BiNbO<sub>4</sub> (bismuth niobate) (Cmc2<sub>1</sub>)
functional: r²SCAN
average volume per atom: 14.4 Å³/atom
experimental value: BiNbO4 (P-1): volume = 13.55 Å³/atom (diffraction)

Sr8Mo6O21 (P1)
functional: r²SCAN
average volume per atom: 13.3 Å³/atom

ZrN (zirconium nitride) (P6<sub>3</sub>/mmc), nonmagnetic calculation
functional: r²SCAN
average volume per atom: 14.1 Å³/atom
experimental value: ZrN (Fm-3m): volume = 11.99 Å³/atom (diffraction)

YNiCoO<sub>4</sub> (Pmmn)
functional: r²SCAN+U
average volume per atom: 11.2 Å³/atom

Cu5InTe4 (P3m1)
functional: r²SCAN+rVV10
average volume per atom: 23.3 Å³/atom

CoZr<sub>2</sub>Ta<sub>2</sub>N<sub>6</sub> (Pmmn)
functional: r²SCAN
average volume per atom: 11.0 Å³/atom

BaNiC2 (P4/mmm)
functional: GGA-PBEsol
average volume per atom: 20.5 Å³/atom

Hf2C (Fd-3m)
functional: r²SCAN
average volume per atom: 16.4 Å³/atom